Calculated properties

Formula  Symmetry  Case  Theory  Theoretical band gap [eV]  lab value
zinc-blende AlAs  F-43m  (110) surface, 6.1 Å film  DFT-PBE  0.34  bulk AlAs (F-43m): band gap = 2.23 eV (4 K)